When CuAuSn8 (C222) is calculated with DFT-r2SCAN, the volume is 24.7 Å³ per atom.

We ran MACE-MPA-0 (machine-learned potential) on SrPbZr2O6 (I-42m) (+1.5% biaxial strain in the (001) plane) and found that its volume is 14.8 Å³ per atom.

When Tm3Co3Bi4 (I-43d) is calculated with DFT-PBE, the volume is 22.5 Å³ per atom.

We ran PET-MAD-S 1.6 (machine-learned potential) on K2Na3Cl5 (I4/mmm) and found that its volume is 26.0 Å³ per atom.

We ran DFT-r2SCAN on TaNbAs2 (Imm2) (+1.6% biaxial strain in the (100) plane) and found that its volume is 17.8 Å³ per atom.

When TaMoSSe3 (P3m1) is calculated with PBE+D3(BJ), the volume is 19.9 Å³ per atom.

When perovskite KZnF3 (Pm-3m) (-2% uniaxial strain along [001]) is calculated with PET-OMat-S (machine-learned potential), the volume is 14.0 Å³ per atom. When unstrained KZnF3 (Pm-3m) is measured, the volume is 13.29 Å³/atom (diffraction).

We ran DFT (LDA) on KCaWNbO6 (F-43m) and found that its volume is 12.1 Å³ per atom.

When Li2PbNAs (P4/mmm) (-0.5% biaxial strain in the (001) plane) is calculated with MACE-MPA-0 (machine-learned potential), the volume is 16.2 Å³ per atom.

When Pb4SnSe5 (R-3m) (+1% biaxial strain in the (0001) plane) is calculated with GFN1-xTB (tight binding), the volume is 25.3 Å³ per atom.

When Heusler Ni2MnGe (Fm-3m) is calculated with DFT-PBE, the volume is 12.2 Å³ per atom.

We ran SevenNet-0 (machine-learned potential) on ScFe3Mn3Sn6 (P6mm) (+1.5% biaxial strain in the (0001) plane) and found that its volume is 17.9 Å³ per atom.

When Sr2HfTiO6 (Pmm2) is calculated with DFT-r2SCAN, the volume is 13.0 Å³ per atom.

We ran PET-OMat-S+D3(BJ) (machine-learned potential) on Pb3ZrTi2O9 (Pmm2) (-3% biaxial strain in the (010) plane) and found that its volume is 13.0 Å³ per atom.

When LiGeTaO5 (C2/c) (-1.2% uniaxial strain along [010]) is calculated with PET-OMat-S (machine-learned potential), the volume is 12.8 Å³ per atom. In the lab, unstrained LiGeTaO5 (C2/c) shows a volume of 12.59 Å³/atom (diffraction).

We ran DFT-PBE on diamond-cubic Si (Fd-3m) (at 8 GPa) and found that its volume is 18.9 Å³ per atom. In experiments on Si (Fd-3m) at ambient pressure, the volume is 20.02 Å³/atom (300 K, diffraction).

We ran PET-OMat-S (machine-learned potential) on neodymium monosulfide (Fm-3m) (+1% biaxial strain in the (001) plane) and found that its volume is 24.2 Å³ per atom. As measured, unstrained NdS (Fm-3m) has a volume of 23.03 Å³/atom (diffraction).

We ran DFT-r2SCAN on MnV (Pm-3m) and found that its volume is 11.6 Å³ per atom. In the lab, it shows a volume of 12.19 Å³/atom (diffraction).

We ran PET-MAD-S 1.6 (machine-learned potential) on Y2Cl3Br3 (Pm) and found that its volume is 28.9 Å³ per atom.

We ran DFT (LDA) on Sr3Ti2NbO9 (P4/mmm) and found that its volume is 11.9 Å³ per atom.

We ran DFT (LDA) on YGePI2 (P-6m2) (at 6 GPa) and found that its volume is 30.8 Å³ per atom.

When TiTaMo4 (P2/m) (-0.75% biaxial strain in the (001) plane) is calculated with DFT-r2SCAN, the volume is 15.9 Å³ per atom.

When KBe2BO3F2 (R32) (at 20 GPa) is calculated with DFT-PBEsol, the volume is 8.1 Å³ per atom. Experiment gives KBe2BO3F2 (R32) at ambient pressure a volume of 11.78 Å³/atom (diffraction).

When defect chalcopyrite zinc thiogallate (I-4) (-0.5% uniaxial strain along [100]) is calculated with PET-OMAD-S (machine-learned potential), the volume is 20.4 Å³ per atom.

When KCuH2O2 (C2) (at 5 GPa) is calculated with PET-OMAD-S (machine-learned potential), the volume is 11.2 Å³ per atom.

When Ge2N2O (Cmc21) is calculated with MACE-MPA-0 (machine-learned potential), the volume is 14.2 Å³ per atom. Experimentally, it has a volume of 13.68 Å³/atom (diffraction).

When Ti2VCN2 (P-3m1) (+0.8% uniaxial strain along [0001]) is calculated with DFT-PBE (remark: doubtful), the volume is 9.5 Å³ per atom.

We ran DFT (LDA) on Al2PAs (R3m) and found that its volume is 21.2 Å³ per atom.

When LiSiNO (Pca21) (-1.2% uniaxial strain along [010]) is calculated with DFT-PBE, the volume is 10.0 Å³ per atom.

When InGaAl2O6 (R3) (-3% biaxial strain in the (10-10) plane) is calculated with DFT-PBE, the volume is 9.8 Å³ per atom.

When Pd6MnO8 (Fm-3m) is calculated with PET-OMat-S (machine-learned potential), the volume is 12.1 Å³ per atom.

We ran DFT-r2SCAN on AuAg3In (R3m) (-1.5% biaxial strain in the (0001) plane) and found that its volume is 18.4 Å³ per atom.